Computed values

Within DFT-r2SCAN, CoTaTe2 in P21/c is found to have a maximum local magnetic moment of 1.11 Bohr magnetons, a magnetic polarization J of 0.00 T, a modulus of the electron spin polarization P(EF) of 0.0 % and a ferromagnetic stabilization energy relative to the lowest competing magnetic order of -29 meV per magnetic atom.
antifluorite K2S was studied in AFQMC on cohesion (against r2SCAN+rVV10), where its change in cohesive energy on going from DFT to auxiliary-field QMC equals -0.07 eV/atom.
Within r2SCAN+U, Co2Li2O12S3 in P1 is found to have a net magnetic moment μ of 0.00 μ_B/atom.
Within DFT-r2SCAN, O4RhV in P2/c is found to have a calculated density of 6.11 g/cm^3, a formation energy with respect to competing phases of 33 meV atom⁻¹ and a cohesive energy of 5.40 eV/atom.
Au5Eu in P6/mmm was studied in DFT-PBE, where its calculated density equals 14.60 g/cm^3, its formation energy with respect to competing phases equals -5 meV atom⁻¹, its cohesive energy equals 3.31 eV/atom and its DOS at EF equals 0.50 per eV per atom.
Within DFT-HSE06, thortveitite-type As2Mg2O7 is found to have a computed minimum direct energy gap of 5.52 eV.
Ca5Sn3Sr in P3m1 was studied in DFT-PBE, where its net magnetic moment μ equals 0.00 μ_B/atom.
Within DFT-r2SCAN, Au3CuMn5 in C2 is found to have a heat of formation of -0.27 eV/atom.
LuNi2Sc in Fm-3m was studied in DFT-r2SCAN, where its bulk modulus K equals 110 GPa.
AlCsS4Si in I-4 was studied in G0W0@r2SCAN, where its minimum direct G0W0 band gap (r2SCAN starting point) equals 5.78 eV and its r2SCAN-based G0W0 direct–fundamental gap difference equals 0.00 eV.
InKSe2 in I-42d was studied in DD-r2SCANH with spin-orbit coupling, where its DD-r²SCANH Eg(min. direct) − Eg(fundamental) equals 0.00 eV.
Within r2SCAN+U, Bi2CoF4O2 in P-1 is found to have a heat of formation of -2.13 eV/atom.
NiMoF6 in R-3 was studied in r2SCAN+U, where its calculated density equals 4.33 g/cm^3 and its formation energy with respect to competing phases equals -28 meV atom⁻¹.
CsOH·4H2O in P1 was studied in DFT-r2SCAN, where its calculated density equals 2.50 g/cm^3, its formation energy with respect to competing phases equals 35 meV atom⁻¹ and its cohesive energy equals 3.52 eV/atom.
defect chalcopyrite Ga2MgSe4 was studied in DFT-r2SCAN, where its r2SCAN electronic dielectric constant equals 5.92.
CrCuMnO4 in P4_122 was studied in r2SCAN+U, where its net magnetic moment μ equals 0.86 μ_B/atom.
K3NaF4 in Pm-3m was studied in DFT-HSE06, where its computed minimum direct energy gap equals 7.74 eV, its calculated density equals 2.49 g/cm^3 and its formation energy with respect to competing phases equals 54 meV atom⁻¹.
CsPbF3 in R3c was studied in DFT-HSE06, where its computed minimum direct energy gap equals 4.77 eV.
Within DFT-PBE, Li5N3Si in C2/m is found to have a computed electronic band gap of 2.95 eV.
Within DFT-PBE, Pd7Pb in P4/mmm is found to have a net magnetic moment μ of 0.00 μ_B/atom.
LiO6TaW in Ima2 was studied in DFT-r2SCAN, where its calculated density equals 5.52 g/cm^3, its formation energy with respect to competing phases equals 78 meV atom⁻¹ and its cohesive energy equals 6.43 eV/atom.
Within DFT-r2SCAN, K2Mn5O10 in C2/m is found to have a net magnetic moment μ of 0.00 μ_B/atom.
CoFe2MnRh2 in P-3m1 was studied in DFT-r2SCAN, where its average volume per atom equals 13.1 Å3/atom.
Within r2SCAN+U, F2Fe in I4_1/amd is found to have a heat of formation of -2.31 eV/atom. Experiment gives F2Fe (P42/mnm) a formation enthalpy of -705.8 kJ/mol (298.15 K).
NiFeF6 in R-3 was studied in DFT-r2SCAN, where its heat of formation equals -2.26 eV/atom.
Ra2ScNbO6 in P4mm was studied in DFT-r2SCAN, where its net magnetic moment μ equals 0.00 μ_B/atom.
Within DFT-r2SCAN, AlLaO5Si in P3_1 is found to have a heat of formation of -3.37 eV/atom.
CoGaMnO4 in Imma was studied in r2SCAN+U+rVV10, where its maximum local magnetic moment equals 3.37 Bohr magnetons, its magnetic polarization J equals 0.00 T and its ferromagnetic stabilization energy relative to the lowest competing magnetic order equals -40 meV per magnetic atom.
Cr2F12Ni3 in R-3 was studied in DFT-PBE, where its calculated density equals 4.24 g/cm^3, its formation energy with respect to competing phases equals 61 meV atom⁻¹ and its cohesive energy equals 4.23 eV/atom.
Within DFT-r2SCAN, InO5YZr in Cc is found to have a heat of formation of -3.10 eV/atom.
Within DFT-r2SCAN, LaMnOSi in P4/nmm is found to have a calculated density of 5.34 g/cm^3, a formation energy with respect to competing phases of 88 meV atom⁻¹, a cohesive energy of 5.44 eV/atom and a DOS at EF of 0.20 per eV per atom.
A15 SnV3 was studied in DFT-PBE, where its average volume per atom equals 15.3 Å3/atom. When it is measured, the volume is 15.39 Å³/atom (diffraction).